Simulation summary

## CdSc2Te4 (I-4, no. 82), -4.5% [001] uniaxial strain
DFT-PBE results
electron effective mass m*: 0.55 m0

## NaFeS2O8 (C2/m, no. 12)
DFT-PBE results
remark: doubtful
electron effective mass m*: 2.73 m0

## Ga4Al3P7 (R3m, no. 160)
DFT-PBEsol results
electron effective mass m*: 0.36 m0

## In2GaAl3P6 (P-4m2, no. 115)
DFT-PBEsol results
remark: doubtful
electron effective mass m*: 0.35 m0

## ordered WS1.75Se0.25 (P3m1, no. 156), +1% (0001) biaxial strain
GLLB-SC results
electron effective mass m*: 0.45 m0

## HfZr2SnO8 (Pmm2, no. 25)
DFT-PBEsol results
electron effective mass m*: 0.45 m0

## Y2O3 (R-3c)
RPBE results
electron effective mass m*: 0.52 m0

## SiO2 (Pna21), +3% biaxial strain in the (001) plane
vdW-DF2 results
electron effective mass m*: 0.57 m0
measured: SiO2 (amorphous): electron mass 0.5 m_e (film, tunnelling effective mass, thermally grown thin oxide, Fowler-Nordheim tunnelling)

## HfSi2C3 (P63mc, no. 186)
GLLB-SC results
electron effective mass m*: 0.97 m0

## ordered Ga0.5Al0.5P (P3m1, no. 156), -0.75% [11-20] uniaxial strain
DFT-PBE results
electron effective mass m*: 0.36 m0

## ordered MoS0.5SeTe0.5 (P21/m, no. 11), +2.4% biaxial strain parallel to (001), zero out-of-plane strain
PBE+D3(BJ) results
electron effective mass m*: 0.77 m0

## MgPb3O4 (I4mm, no. 107), +2.25% biaxial strain parallel to (001), zero out-of-plane strain
DFT (LDA) results
electron effective mass m*: 0.45 m0

## ordered In1.5Ga0.5O3 (R3, no. 146)
DFT (LDA) results
electron effective mass m*: 0.16 m0

## ordered W0.5Mo0.5Se1.5Te0.5 (P3m1, no. 156), -0.8% [0001] uniaxial strain
PBE+D3(BJ) results
electron effective mass m*: 0.48 m0

## KCuTiN2 (P-4m2)
DFT-PBEsol results
electron effective mass m*: 0.45 m0

## ordered WS0.25Se1.75 (P3m1, no. 156), -2.4% (0001) biaxial strain
PBE+D3(BJ) results
electron effective mass m*: 0.42 m0

## SrBa2F6 (P-3m1, no. 164), +3.38% shear deformation between [0001] and [11-20]
DFT-r2SCAN results
electron effective mass m*: 0.51 m0

## Mo4SSe7 (P3m1), +1% biaxial strain in the (0001) plane, other dimensions held
GFN1-xTB (tight binding) results
remark: doubtful: it relaxed to a cell whose proportions differ from the given one's by over 8%
electron effective mass m*: 0.88 m0

## ZnHfO3 (R3c, no. 161)
DFT-PBE results
electron effective mass m*: 0.40 m0

## ordered In0.25Al0.75As0.75Sb0.25 (Ima2, no. 46), lattice fixed to that of GaAl3As3Sb
DFT-PBEsol results
electron effective mass m*: 0.15 m0

## calcite-type manganous carbonate, -1.5% (10-10) biaxial strain
LDA+U results
electron effective mass m*: 1.21 m0

## Ba3Zr2S7 (I4/mmm)
DFT-PBEsol results
electron effective mass m*: 0.23 m0

## Al3PAs2 (I-4m2, no. 119)
DFT (LDA) results
remark: doubtful
electron effective mass m*: 0.34 m0

## Mg6SeTe5 (Cmmm, no. 65)
DFT (LDA) results
remark: doubtful: the gap is so narrow that the bands may be inverted
electron effective mass m*: 0.20 m0

## K2Sn2PSb (P3m1)
DFT-PBE results
remark: doubtful: the gap is so narrow that the bands may be inverted
electron effective mass m*: 0.45 m0

## Sn3ZnO4 (R3m, no. 160), external pressure of 1 GPa
DFT (LDA) results
electron effective mass m*: 0.65 m0

## ScInGaN3 (P3m1, no. 156), -0.8% (10-10) biaxial strain
SCAN results
remark: doubtful
electron effective mass m*: 0.41 m0

## zinc silicon nitride (R3m, no. 160), external pressure of 15 GPa
DFT-PBEsol results
electron effective mass m*: 0.45 m0

## ordered Al0.5In0.5GaO3 (P-3m1, no. 164), -1% (0001) biaxial strain
DFT-PBEsol results
electron effective mass m*: 0.25 m0

## Pb2HfSnO6 (P4mm, no. 99)
RPBE results
electron effective mass m*: 0.38 m0

## tetragonal strontium titanium trioxide (I4/mcm, no. 140)
AM05+U results
electron effective mass m*: 0.65 m0
measured: electron mass 1.5 m_e (single crystal, quantum oscillations)

## Pb2OF2 (C2/m, no. 12), lattice fixed to that of Sn2OF2
rev-vdW-DF2 results
electron effective mass m*: 0.60 m0